Computed values

Task: estimate the r²SCAN+D3(BJ)-ATM result for tetragonal InAg2Ca (I4/mmm, #139).
Answer: density of states within about 0.4 eV of the Fermi level 0.395 states/eV per atom

Task: estimate the HISS result for hexagonal Nb3Ta2HfN6 (P-6m2, #187).
Answer: density of states within about 0.4 eV of the Fermi level 0.126 states/eV per atom

Q: What does r²SCAN+D3(BJ) give for tetragonal SnTi4GeAs2Te4 (I-42m, #121)?
A: The density of states within about 0.4 eV of the Fermi level is 0.492 states/eV per atom.

Q: What does r2SCAN meta-GGA give for orthorhombic Ta4Ti4SiGe3 (Amm2, #38) (+1.2% biaxial strain in the (100) plane)?
A: The density of states within about 0.4 eV of the Fermi level is 0.573 states/eV per atom, the energy relative to the unstrained cell is 5.726 meV/atom and the mean in-plane stress, positive in tension is 4.439 GPa.

Q: What does HISS give for monoclinic Rh10ScZr (C2/m, #12) (-2.25% uniaxial strain along [100])?
A: The density of states within about 0.4 eV of the Fermi level is 0.644 states/eV per atom, the energy relative to the unstrained cell is 4.991 meV/atom and the uniaxial stress, positive in tension is -5.091 GPa.

Q: What does DFT-LDA give for orthorhombic PdAu (Pmma, #51) (on the lattice of AuAg)?
A: The density of states within about 0.4 eV of the Fermi level is 0.980 states/eV per atom.

Q: What does vdW-DF-C09 give for tetragonal Al4Ir6VTa (I4/mmm, #139) (+2.4% uniaxial strain along [001])?
A: The density of states within about 0.4 eV of the Fermi level is 0.394 states/eV per atom, the energy relative to the unstrained cell is 6.195 meV/atom and the uniaxial stress, positive in tension is 6.099 GPa.

Q: What does HSE06 hybrid DFT give for LaGdGa2Al6 (Amm2)?
A: The density of states within about 0.4 eV of the Fermi level is 0.404 states/eV per atom, the spin polarisation near the Fermi level is 0.57 %, the shear modulus (Hill average) is 25.21 GPa, the Young's modulus (Hill average) is 68.16 GPa, the highest zone-centre vibration of the computed cell is 371.7 cm⁻¹ and the largest spin moment on one atom is 7.209 μB.

Task: estimate the DFT-LDA result for trigonal Al5InP4Sb2 (P3m1, #156).
Answer: density of states within about 0.4 eV of the Fermi level 0.109 states/eV per atom

Q: What does r2SCAN meta-GGA give for fluorite-type Sn2Pt (remark: doubtful)?
A: The density of states within about 0.4 eV of the Fermi level is 0.393 states/eV per atom.

Task: estimate the TM result for TaVIr2O8 (Immm).
Answer: density of states within about 0.4 eV of the Fermi level 0.341 states/eV per atom, spin polarisation near the Fermi level 19.63 % and largest spin moment on one atom 1.092 μB

Q: What does r²SCAN+SOC give for tetragonal PVO4 (I41/amd, #141)?
A: The density of states within about 0.4 eV of the Fermi level is 0.246 states/eV per atom, the largest spin moment on one atom is 1.952 μB and the largest orbital moment on one atom, in size is 0.043 μB.
Measurements on PVO4 (Cmcm) find an ordered moment of 0.8 μB (for V, 2 K, neutron powder diffraction).